First-principles data

r²SCAN run on WNbGe2Si2 in No. 12, P = 2.5 GPa finished: average volume per atom = 14.6 Å3/atom
rev-vdW-DF2 run on Co2AgAl in P4/mmm finished: net spin moment = 0.50 Bohr magnetons per atom
GGA-PBEsol run on IrLi2Na2O4 in No. 12 finished: E_form = -1.44 eV/atom
r2SCANh run on Al2Zn3S5Se in No. 146 finished: calculated band gap = 3.47 eV
EAM (force field) run on Co4Fe3 in No. 146 (remark: without LO-TO splitting) finished: highest phonon wavenumber at q = 0 (without LO–TO splitting) = 278 1/cm
HSE06+D3(BJ) run on Ti2TaSe4Te2 in No. 156, +2% isotropic strain within the (0001) plane finished: calculated band gap = 0.00 eV
optPBE-vdW run on SiGeO4 in I-4 (remark: doubtful: it includes the strain energy of another functional's geometry) finished: E_form = -2.29 eV/atom
GGA-PBEsol run on TiAlLiSe4 in No. 82 (remark: without LO-TO splitting) finished: highest phonon wavenumber at q = 0 (without LO–TO splitting) = 353 1/cm
GGA-PBEsol run on ScTi3P2 in I4mm (remark: without LO-TO splitting) finished: highest phonon wavenumber at q = 0 (without LO–TO splitting) = 387 1/cm
r²SCAN run on Al4SnRhSc in No. 123 finished: ρ_calc = 4.979 g cm⁻³, average nearest-neighbor distance ⟨dNN⟩ = 2.652 angstrom, lattice constant a = 4.278 angstrom, lattice parameter c = 6.824 angstrom, mean bond length between the Sn site and its 12 nearest neighbours = 3.000 angstrom
HISS run on UTlF6 in No. 148 (remark: doubtful: the k-points may have missed a band edge, or a crossing of bands) finished: calculated band gap = 6.10 eV
HSE run on WZnO4 in No. 13, P = 20 GPa finished: lattice constant a = 4.544 angstrom, b-axis lattice constant = 5.521 angstrom, lattice parameter c = 4.804 angstrom, ρ_calc = 8.633 g cm⁻³, average nearest-neighbor distance ⟨dNN⟩ = 1.840 angstrom, smallest first-neighbour distance of zinc = 1.964 angstrom; vs experiment: WZnO4 (P2/c): a = 4.693, b = 5.721, c = 4.928 Å (diffraction, on the paper's own axes); WZnO4 (P2/c) at ambient pressure: density 7.87 g/cm³
GGA-PBEsol run on Sn2PtCo2Pd in No. 156 finished: transverse sound velocity vt of the polycrystalline aggregate = 1.641 km s⁻¹, ΘD (elastic) = 223.8 K
HSE run on Ce5P4S in Immm (remark: doubtful) finished: E_form = -2.32 eV/atom
r²SCAN run on Mg4Sb2N in No. 139 finished: ρ_calc = 4.362 g cm⁻³, average nearest-neighbor distance ⟨dNN⟩ = 2.369 angstrom, lattice constant a = 4.304 angstrom, lattice parameter c = 14.58 angstrom, mean bond length between the Sb site and its 9 nearest neighbours = 3.053 angstrom
r²SCAN run on Au4Mo in No. 87 finished: average volume per atom = 17.1 Å3/atom
HSE run on Ga5NPAs3 in No. 8, P = 4 GPa finished: average volume per atom = 18.8 Å3/atom
GGA-PBEsol run on GaSr2P2O8F2 in No. 14 finished: average volume per atom = 12.7 Å3/atom
HISS run on CuFeTi2 in No. 123 finished: average volume per atom = 13.4 Å3/atom
EAM (force field) run on PdPt6Fe in No. 25 finished: bulk modulus K = 243 GPa
GGA-PBEsol run on AgCo2Zr2 in No. 71, constrained to the Zr2Co2Cu lattice finished: electronic density of states near the Fermi level (within about 0.2 eV) = 0.859 states/eV per atom
PBEsol+D3 run on ordered Sn1.5Si1.5Pb in No. 156 finished: E_form = 0.29 eV/atom
HSE run on InKS in No. 63 finished: calculated minimum direct band gap = 0.968 eV
DFT-LDA run on ordered Hf0.2Zr0.8Zn in No. 123 finished: electronic density of states near the Fermi level (within about 0.2 eV) = 0.299 states/eV per atom
MS0 run on B19 MoIr in Pmma finished: average volume per atom = 14.5 Å3/atom; vs experiment: volume 14.64 Å³/atom (diffraction)
HSE run on Ta4Nb3 in P6/mmm finished: elastic stiffness c33 = 326.2 GPa, elastic stiffness c44 = 45.25 GPa, Poisson's ratio (Hill) = 0.374, longitudinal sound velocity vl (polycrystalline) = 4.561 km s⁻¹, transverse sound velocity vt of the polycrystalline aggregate = 2.045 km s⁻¹, ΘD (elastic) = 260.3 K
HSE run on TlScK2F6 in No. 146 finished: calculated band gap = 5.81 eV
B3PW91 run on PbCs2F2Br4 in No. 12 finished: calculated band gap = 2.75 eV
GGA-PBEsol run on NiCo2Sn2 in Pmma finished: net spin moment = 0.13 Bohr magnetons per atom
GGA-PBEsol run on AgPt6Sc in No. 123 finished: min. optical phonon freq. at Γ (imag. as negative) = 80.54 1/cm
rev-vdW-DF2 run on cinnabar (HgS), P = 0.5 GPa finished: hole effective mass (harmonic mean over directions) = 1.130 m₀
PET-OMat-S (machine-learned potential) run on RuPd3Ir2Si3 in Amm2, on the lattice of RuPd3Ni2Si3 finished: bulk modulus K = 310 GPa